Computed values

Q: What does HSE06+D3 give for HgAu2GeTe2Se2 in C2?
A: The calculated band gap Eg is 1.55 eV.

Task: estimate the the study of doping limits (r2SCAN, against HSE06's band edges) result for cubic CdLa2O4 in Fd-3m, #227.
Answer: n-type Fermi-level pinning position below the conduction band edge 0.83 eV

Q: What does G0W0 with spin-orbit coupling give for hexagonal Au6TlRb3Se5 in P-62c, #190?
A: The calculated band gap Eg is 2.55 eV.

Q: What does DFT-r2SCAN give for rankinite (tricalcium disilicate)?
A: The ΔEf is -3.30 eV per atom.
Experiment gives it a formation enthalpy of -941.7 kcal/mol, or -3.403 eV/atom (rankinite, 298 K).

Q: What does r2SCAN, averaged at 300 K, over all directions give for Cu2CdSiSeS3 in Cm?
A: The direction-averaged hole mass is 1.10 m₀.

Q: What does DFT-r2SCAN give for the tetragonal CuIrZr4 (100) surface in I422, #97?
A: The γ_surf is 1.91 J m-2.

Task: estimate the r2SCAN+rVV10 result for the monoclinic Sr2GeSe4 (10-1) surface in P21/m, #11.
Answer: γ_surf 0.38 J m-2

Q: What does DFT-r2SCAN give for the monoclinic SnAg2Te2S (11-1) surface in Cc, #9?
A: The γ_surf is 0.23 J m-2.

Q: What does r2SCAN+rVV10 give for monoclinic InSbS in C2/m, #12?
A: The V/N is 29.5 A^3/atom.

Task: estimate the HSEsol result for triclinic Sc6Bi17SbO36 in P1, #1.
Answer: magnetic moment per atom 0.00 μB per atom

Q: What does HSEsol give for monoclinic InBi7K16Cl40 in Cm, #8?
A: The magnetic moment per atom is 0.00 μB per atom.

Task: estimate the r2SCAN+rVV10 result for Ga2TeSe2 in I41md.
Answer: V/N 28.3 A^3/atom
Measurements on it find a volume of 28.26 Å³/atom (diffraction).